Computed values

MnNiCu5 (Cm)
functional: r2SCAN
remark: not the ground state
density of states N(E) averaged over approximately E_F ± 0.2 eV: 0.455 states/eV per atom
spin polarisation of the electronic states near the Fermi level: -30.13 %
max. atomic spin moment m_s: 3.900 μ_B

monoclinic AgIn6Ni4Pd (P2/m, No. 10)
functional: BEEF-vdW
density of states N(E) averaged over approximately E_F ± 0.4 eV: 0.522 states/eV per atom

monoclinic C4Cl6 (C2/m, No. 12)
functional: LDA
calculated smallest direct gap: 4.062 eV

triclinic C8H10N14O4 (P-1, No. 2), biaxial ε_∥ = +1%, (001) plane
functional: r²SCAN+D4
volume per atom: 9.8 Å3/atom
observed: unstrained C8H10N14O4 (P-1): volume 9.96 Å³/atom (150 K, diffraction)

tetragonal Fe7Ga (I4/mmm, No. 139)
functional: r2SCAN
min. optical phonon freq. at Γ (imag. as negative): 148.6 1/cm

tetragonal AgHfZr2 (P4/mmm, No. 123), biaxial ε_∥ = -2%, (110) plane
functional: r2SCAN
volume per atom: 21.0 Å3/atom

Sn3SSeTe (C2), C2 order with 71% unlike pairs
functional: PET-OMAD-S (machine-learned potential)
remark: doubtful
volume per atom: 27.0 Å3/atom

rhombohedral FeO6TlZn3 (R3m, No. 160)
functional: LDA
density of states N(E) averaged over approximately E_F ± 0.4 eV: 0.281 states/eV per atom
spin polarisation of the electronic states near the Fermi level: -71.73 %
max. atomic spin moment m_s: 2.431 μ_B